DFT results

AlN in Fm-3m, +1% biaxial strain in the (111) plane; DFT (PBEsol); E_strain 3.554 meV per atom; average in-plane stress (σ_xx + σ_yy)/2 (tensile > 0) 6.952 GPa
HgMg5Se2Te4 in P3m1; PET-OMat-S (machine-learned potential); formation energy -0.83 eV per atom
BiSbTe3, sheet, +3% biaxial strain in its plane; HSE06 hybrid DFT (remark: doubtful); ionization potential (IP) 5.65 eV
KCoO2 in Cmme; DFT-LDA; highest spin magnetic moment among all atomic sites 2.200 Bohr magnetons
WSiC2 in P3m1; PET-MAD-S 1.6 (machine-learned potential); c44 43.10 GPa
Cu2SeTe in P-6m2, +0.8% uniaxial strain along [0001]; DFT-LDA; minimum optical phonon frequency ω_min at the Γ point (imaginary modes negative) 97.89 cm^-1
Ga1 In1 N1 Sb1 in Pmc21, no. 26, +2% uniaxial strain along [001], other dimensions held; r2SCAN meta-GGA; average nearest-neighbor distance ⟨d_NN⟩ 2.221 Å; minimum distance from Sb to its nearest neighbors 2.637 Å; distance from Sb to its farthest first-shell neighbor 2.882 Å
rutile GeO2 in P42/mnm, no. 136, on the lattice of VO2; HSEsol; computed bandgap 3.54 eV [expt.: unstrained GeO2 (rutile, P42/mnm): band gap = 4.68 eV (10 K, optical absorption)]
Ga3 In1 S1 Se3 in P3m1, no. 156, at 1 GPa; PBE+D3(BJ); effective mass of electrons 0.11 m_e
Li1 O6 Ti1 V2 in Cm, no. 8; DFT (PBEsol); formation energy -2.55 eV per atom
AlIn2GaO6 in R3, -1.5% biaxial strain in the (0001) plane; MACE-MPA-0 (machine-learned potential); E_strain 6.049 meV per atom; average in-plane stress (σ_xx + σ_yy)/2 (tensile > 0) -5.871 GPa
Cu2MgSiO4 in P-3m1; rVV10 (remark: doubtful: it includes the strain energy of another functional's geometry); formation energy -1.47 eV per atom
In1 O3 Sc1 in P3m1, no. 156, +2.4% biaxial strain in the (11-20) plane, other dimensions held; DFT (PBEsol); E_strain 12.14 meV per atom; average in-plane stress (σ_xx + σ_yy)/2 (tensile > 0) 6.813 GPa
Hf2 N2 O1 in P21/m, no. 11; MACE-MPA-0 (machine-learned potential); structural energy difference relative to the C2/c form 28.37 meV per atom
As1 Au3 S3 in R3c, no. 161; DFT (PBEsol); c13 32.64 GPa; c33 51.07 GPa; c44 13.66 GPa; Hill-averaged Poisson ratio 0.357; polycrystalline P-wave velocity 2.420 km s⁻¹; transverse elastic wave velocity in the polycrystal 1.143 km s⁻¹
ordered GaTe0.25Se0.75 in P3m1, no. 156, +1.5% uniaxial strain along [1-100], other dimensions held; HSE06@PBE; computed smallest valence-to-conduction band gap at the same k-point 0.936 eV
Cu2Zn3O5 in R3m, on the lattice of Cd2Zn3O5; DFT (PBE); net magnetic moment μ 0.17 Bohr magnetons per atom
Ga5As2Sb3 in R3m, -2% biaxial strain in the (0001) plane; SevenNet-l3i5+D3(BJ) (machine-learned potential); E_strain 6.961 meV per atom; average in-plane stress (σ_xx + σ_yy)/2 (tensile > 0) -2.228 GPa
ilmenite-type MgSnO3 in R-3, no. 148; DFT (PBE); V/N 11.7 A^3/atom
Co1 O7 V3 in R-3, no. 148; r2SCAN meta-GGA; highest spin magnetic moment among all atomic sites 2.590 Bohr magnetons
ordered Ta0.5Nb0.5C in P-6m2, no. 187; DFT (PBE); DOS within ~0.2 eV of E_F 0.217 states/eV per atom
Cd1 Cu2 O4 Sn1 in P-3m1, no. 164; r2SCAN meta-GGA; a 3.409 Å; c-axis lattice parameter 11.54 Å; ρ_calc 6.033 g/cm³; average nearest-neighbor distance ⟨d_NN⟩ 1.907 Å; minimum distance from Sn to its nearest neighbors 2.204 Å; distance from Sn to its farthest first-shell neighbor 2.204 Å
Hf1 O8 Ti2 V1 in Cmm2, no. 35, +1% biaxial strain in the (100) plane, other dimensions held; DFT (PBEsol); highest spin magnetic moment among all atomic sites 0.897 Bohr magnetons; average in-plane stress (σ_xx + σ_yy)/2 (tensile > 0) 4.833 GPa
delta-VN; PET-OMAD-S (machine-learned potential); bulk modulus B 321 GPa [expt.: VN (Fm-3m): bulk modulus = 267.7 GPa (film, from elastic constants measured by line-focus acoustic microscopy)]
Co2 Mg1 O4 in Pmmn, no. 59; DFT (PBE); effective mass of electrons 1.06 m_e
Sr3HfMn2O9 in P4mm, -2.25% biaxial strain in the (001) plane; r2SCAN meta-GGA; V/N 11.9 A^3/atom
Ge1 Ni2 Pd2 Si3 in Pm, no. 6, -0.75% biaxial strain in the (001) plane; DFT (PBEsol); distance from Ge to its farthest first-shell neighbor 2.526 Å; out-of-plane strain normal to (001) 0.893 %
Al4 S1 Se2 Te1, two-dimensional crystal, +4% uniaxial strain in its plane, at right angles to a shortest lattice vector; r2SCAN meta-GGA; computed smallest valence-to-conduction band gap at the same k-point 2.156 eV
Ba2 O6 Sn1 Zr1 in Fm-3m, no. 225, at 6 GPa; rigid-ion Morse (force field); V/N 13.9 A^3/atom
Co6 Ge6 Hf1 in P6/mmm, no. 191, +1% uniaxial strain along [11-20]; DFT (PBEsol); strain averaged over the two transverse directions -0.215 %
Cd6 S1 Se5 in R3, no. 146; r²SCAN+D3(BJ); computed bandgap 1.21 eV
Cd3 Mn2 Te5 in R-3m, no. 166, no spin; HSE06 hybrid DFT; computed bandgap 0.00 eV